Formula & Symmetry & Method & Volume [Å^3/atom] & measured \\
\hline
SnSb$_2$Te$_4$ & R3m & r2SCAN+rVV10 & 33 & SnSb2Te4 (R-3m): volume 31.94 Å³/atom (diffraction) \\
Ba2Zn2ClF7 & P21/m & HSE06 & 16 & volume 15.92 Å³/atom (diffraction) \\
Cd$_3$TeS$_2$ & Cc & r2SCAN+rVV10 & 28 & - \\
Ni$_3$Pt$_4$Sn & I4/mmm & r2SCAN & 14 & - \\
EuNi$_2$Sb$_2$ & I4/mmm & r2SCAN+rVV10 & 20 & - \\
Mg$_2$ZnSeS$_2$ & Cmc2$_1$ & r2SCAN+rVV10 & 23 & - \\
Zr$_4$N$_3$ & C2/m & PBEsol & 14 & - \\
NpPt$_2$Zn$_4$ & P4$_2$/mnm & r2SCAN & 17 & - \\
Ho$_5$CoSb$_2$ & Pnma & r2SCAN+rVV10 & 25 & - \\
ScAsTe & Pnma & r2SCAN+rVV10 & 22 & - \\
Sb$_2$SiTe$_4$ & R$\bar{3}$m & r2SCAN+rVV10 & 30 & - \\
CaBi2Ta2O9 & Cmc21 & HSE06 & 14 & volume 13.21 Å³/atom (diffraction) \\